DFT results

Compound & Symmetry & Case & experiment & Method & Volume [Å³/atom] \\
\hline
magnesium hexafluorostannate & R$\bar{3}$ & - & - & PBEsol & 11.4 \\
sulphur trioxide & P2$_1$/c & - & volume 13.78 Å³/atom (diffraction) & BEEF-vdW & 14.2 \\
SrPtSi$_3$ & I4mm & - & - & r²SCAN+SOC & 18.5 \\
ordered Ba$_{0.75}$Sr$_{0.25}$ & Pmm2 & - & - & r2SCAN & 63.7 \\
FeRu$_3$Al$_4$ & P4/mmm & - & - & r2SCAN & 13.2 \\
InGa3As2N2 & Pm & - & - & PBEsol & 17.4 \\
AlBP$_2$ & R3m & pressure: 1.5 GPa & - & PBEsol & 15.6 \\
In$_2$Ga$_2$P$_3$Bi & R3m & - & - & r2SCAN & 25.8 \\
ordered Zr$_{0.5}$Ti$_{1.5}$Mo$_3$Cr & R3m & - & - & MACE-MPA-0 (machine-learned potential) & 16.3 \\
ZnCN2 & I-42d & - & volume 13.16 Å³/atom (293 K, diffraction) & r²SCANh & 13.0 \\
BaAgSn & P4/nmm & - & - & SOGGA & 29.8 \\
ordered Cs$_{1.5}$Rb$_{0.5}$NaAs & P3m1 & - & - & PET-OMAD-S (machine-learned potential) & 37.7 \\
discandium carbide & Pnnm & - & - & r2SCAN & 17.0 \\
MoPt2-type CrNi$_2$ & - & - & - & PBEsol & 10.5 \\
CaZnOS & P63mc & - & - & PBEsol+D3 & 16.7 \\
ordered Mg$_{0.2}$Hg$_{0.6}$Zn$_{0.2}$Te & R3m & - & - & HISS & 33.2 \\
TiVB$_4$ & P6/mmm & m/n superlattice, m = 1, n = 1 & - & r2SCAN & 8.1 \\
Si$_2$GeP$_4$ & Imma & - & - & r2SCAN & 17.7 \\
orthorhombic perovskite lanthanum yttrium oxide & - & pressure: 6 GPa & - & PET-OMAD-S (machine-learned potential) & 14.6 \\
Ba4MgS5 & R-3m & - & - & PET-OMAD-S+D3(BJ) (machine-learned potential) & 27.5 \\
RbNaMgO$_2$ & C2/c & -1.5% (001) biaxial strain & - & r²SCAN+D3(BJ) & 15.2 \\
ordered In$_{0.5}$Al$_{0.5}$P$_{0.25}$Sb$_{0.25}$As$_{0.5}$ & Pm & - & - & MACE-MPA-0 (machine-learned potential) & 26.9 \\
CaLaPdAu & F$\bar{4}$3m & - & - & HSE06 & 24.6 \\
AlGa2N3 & Imm2 & - & - & TM & 11.1 \\